{"formula": "As2SSe2", "sg": "R-3m", "case": "-0.75% biaxial strain in the (0001) plane", "experimental value": "unstrained As2SSe2 (amorphous): optical gap 1.94 eV", "xc": "PBE0-1/3", "computed bandgap [eV]": 1.7}
{"formula": "Pd3SeS5", "sg": "P3m1, #156", "xc": "HSE06+D3(BJ)", "computed bandgap [eV]": 0.0}
{"formula": "LiS", "sg": "P-1", "xc": "LDA", "computed bandgap [eV]": 1.3}
{"formula": "3R-tantalum carbosulfide", "xc": "HSE06+D3(BJ)", "computed bandgap [eV]": 0.0}
{"formula": "MoWTe4", "sg": "Pmm2", "xc": "LDA", "computed bandgap [eV]": 0.9}
{"formula": "Pb3Se4", "sg": "C2/m, #12", "xc": "BEEF-vdW", "computed bandgap [eV]": 0.0}
{"formula": "Al2In3P4N", "sg": "R3m, #160", "xc": "EV93", "computed bandgap [eV]": 0.0}
{"formula": "TiAg3F7", "sg": "R3m, #160", "xc": "HSE06", "computed bandgap [eV]": 3.4}
{"formula": "HfBa4Ge3O12", "sg": "P4/mmm, #123", "xc": "HSE06", "computed bandgap [eV]": 3.3}
{"formula": "Au2K6IBr3", "sg": "C2, #5", "xc": "LDA", "computed bandgap [eV]": 3.2}
{"formula": "BeCd2O3", "sg": "Imm2", "xc": "DD-RSH-CAM", "computed bandgap [eV]": 2.9}
{"formula": "perovskite lanthanum scandate", "experimental value": "band gap 6.0 eV (onset of optical conductivity)", "xc": "DD-RSH-CAM", "computed bandgap [eV]": 7.4}
{"formula": "CdCu2SiSeTe3", "sg": "Cm, #8", "xc": "BLYP", "computed bandgap [eV]": 0.3}
{"formula": "β-silicon carbide", "case": "+1% biaxial strain in the (111) plane", "experimental value": "unstrained SiC (3C, F-43m): band gap 2.23 eV (298 K, indirect)", "xc": "CAM-B3LYP", "computed bandgap [eV]": 5.4}
{"formula": "PbCoIrMn", "sg": "F-43m, #216", "case": "at 12 GPa", "xc": "r2SCAN", "computed bandgap [eV]": 0.0}
{"formula": "MoTa5", "sg": "P2/m, #10", "xc": "r2SCAN", "computed bandgap [eV]": 0.0}
{"formula": "CaCs2I4", "sg": "I4/mmm, #139", "case": "+1.6% biaxial strain in the (001) plane", "xc": "DD-r2SCANH", "computed bandgap [eV]": 6.2}
{"formula": "Ca2SrBaSb2", "sg": "I4mm, #107", "xc": "HSE06", "computed bandgap [eV]": 0.4}
{"formula": "Al2VNb", "sg": "I4/mmm, #139", "xc": "HSE06", "computed bandgap [eV]": 0.0}
{"formula": "Nb3LiNa2O6", "sg": "Cm, #8", "xc": "HSE06", "computed bandgap [eV]": 2.4}
{"formula": "Hg2CdMgSe4", "sg": "I-42m, #121", "xc": "PBE0", "computed bandgap [eV]": 1.7}
{"formula": "ZrCo2Ge2", "sg": "I4/mmm, #139", "case": "-0.8% biaxial strain in the (110) plane", "xc": "r2SCAN-L", "computed bandgap [eV]": 0.0}
{"formula": "ZnCd2MgSSe3", "sg": "Pm, #6", "xc": "B3PW91", "computed bandgap [eV]": 2.2}
{"formula": "BiRb4AsSb4", "sg": "Fmm2, #42", "xc": "HSE06", "computed bandgap [eV]": 0.6}
{"formula": "AcBaO2I", "sg": "I4mm, #107", "xc": "HSE06", "computed bandgap [eV]": 4.4}
{"formula": "RbCs3N6I2", "sg": "P4, #75", "xc": "SCAN+rVV10", "computed bandgap [eV]": 4.6}
{"formula": "germanium disulfide", "sg": "P4_12_12, #92", "experimental value": "GeS2 (amorphous): optical gap 3.07 eV (298 K, Tauc gap)", "xc": "HSE06", "computed bandgap [eV]": 2.9}
{"formula": "MgZnS2", "sg": "R3m", "case": "-3% biaxial strain in the (0001) plane", "xc": "HSE06", "computed bandgap [eV]": 3.7}
{"formula": "Pt2ScYSb2", "sg": "P-4m2, #115", "xc": "r2SCAN", "computed bandgap [eV]": 0.7}
{"formula": "Cs2I2S5O", "sg": "Cm, #8", "xc": "HSE06", "computed bandgap [eV]": 2.4}
{"formula": "Mg2SeS", "sg": "P4/nmm", "case": "4 + 4 superlattice", "xc": "HSE06", "computed bandgap [eV]": 3.0}
{"formula": "WSTe", "sg": "R3m, #160", "xc": "r2SCAN+rVV10", "computed bandgap [eV]": 0.8}